Computed values

At the HSE06+D3 level, F1 O1 P1 (P2_1) shows a unit-cell edge length a of 4.751 Å, a b of 4.408 Å, a c-axis lattice parameter of 5.016 Å, a crystal density of 2.176 g/cm³, a mean nearest-neighbor separation of 1.592 Å and a ∠(a, c) of the conventional cell of 106.5 deg.
According to r2SCAN meta-GGA, Ba2FeF6 (I4/mmm) (spins alternating (001) planes) has a unit-cell edge length a of 4.215 Å, a c-axis lattice parameter of 15.43 Å, a crystal density of 5.386 g/cm³ and a mean nearest-neighbor separation of 2.271 Å.
According to r2SCAN meta-GGA, C2 Ti1 Zr2 (Immm) (+3% biaxial strain in the (001) plane) has a unit-cell edge length a of 3.321 Å, a b of 4.849 Å, a c-axis lattice parameter of 9.401 Å, a crystal density of 5.579 g/cm³, a mean nearest-neighbor separation of 2.248 Å and a smallest first-neighbour distance of titanium of 2.245 Å.
At the DFT (PBEsol) level, Hf1 Ni2 Pd1 Si4 (Pm) (+2.4% uniaxial strain along [001]) shows a unit-cell edge length a of 5.208 Å, a b of 3.665 Å, a c-axis lattice parameter of 5.840 Å, a crystal density of 7.875 g/cm³, a mean nearest-neighbor separation of 2.354 Å and a smallest first-neighbour distance of palladium of 2.459 Å.
According to HSE06 hybrid DFT, wolframite-type ScTaO4 (-2.4% uniaxial strain along [010]) has a unit-cell edge length a of 4.861 Å, a b of 5.562 Å, a c-axis lattice parameter of 5.129 Å, a crystal density of 6.946 g/cm³, a mean nearest-neighbor separation of 1.952 Å and a smallest first-neighbour distance of tantalum of 1.889 Å.
According to r2SCAN meta-GGA, Si2 Ti1 Zr1 (Pmm2) has a unit-cell edge length a of 3.737 Å, a b of 7.571 Å, a c-axis lattice parameter of 9.328 Å, a crystal density of 4.914 g/cm³, a mean nearest-neighbor separation of 2.650 Å and a smallest first-neighbour distance of titanium of 2.589 Å.
In experiments on C7H5F2NO (P21), a = 4.468, b = 8.486, c = 8.881 Å (single crystal, 123 K, single-crystal X-ray diffraction, on the paper's own axes). At the r2SCAN+D3(BJ) level, C7H5F2NO (P2_1) shows a unit-cell edge length a of 4.435 Å, a b of 8.472 Å, a crystal density of 1.669 g/cm³, a mean nearest-neighbor separation of 1.171 Å, a ∠(a, c) of the conventional cell of 98.47 deg and a smallest first-neighbour distance of fluorine of 1.345 Å.
According to DFT (PBEsol), Rb1 Sc1 Te2 (P6_3/mmc) has a unit-cell edge length a of 4.260 Å, a c-axis lattice parameter of 16.73 Å, a crystal density of 4.872 g/cm³ and a mean nearest-neighbor separation of 3.092 Å.
In experiments on Nb (Im-3m), a = 3.3 Å (293 K, X-ray diffraction) and the density is 8.55 g/cm³ (298 K). According to r2SCAN meta-GGA, Nb (Im-3m) has a unit-cell edge length a of 3.302 Å, a crystal density of 8.574 g/cm³, a mean nearest-neighbor separation of 2.859 Å, a smallest first-neighbour distance of niobium of 2.859 Å and a distance from Nb to its farthest first-shell neighbor of 2.859 Å.
At the DFT (PBEsol) level, C2 Ge1 Si3 (Cm) (+1.5% biaxial strain in the (001) plane) shows a unit-cell edge length a of 17.64 Å, a b of 3.281 Å, a c-axis lattice parameter of 5.869 Å, a crystal density of 3.738 g/cm³, a mean nearest-neighbor separation of 1.983 Å and a smallest first-neighbour distance of carbon of 1.887 Å.
Experiment gives C5H10N2NiO8 (P-1) a = 6.109, b = 7.691, c = 10.741 Å (single crystal, 200 K, single-crystal X-ray diffraction, on the paper's own axes). According to r2SCAN+rVV10, C5H10N2NiO8 (P-1) (at 2 GPa) has a unit-cell edge length a of 5.911 Å, a b of 7.203 Å, a c-axis lattice parameter of 10.71 Å, a crystal density of 2.151 g/cm³, a mean nearest-neighbor separation of 1.136 Å and a smallest first-neighbour distance of nickel of 1.985 Å.
At the r2SCAN meta-GGA level, PdNi2AsTe (P21/m) shows a unit-cell edge length a of 5.925 Å, a b of 3.763 Å, a c-axis lattice parameter of 7.538 Å, a crystal density of 8.432 g/cm³, a mean nearest-neighbor separation of 2.386 Å and a ∠(a, c) of the conventional cell of 92.45 deg.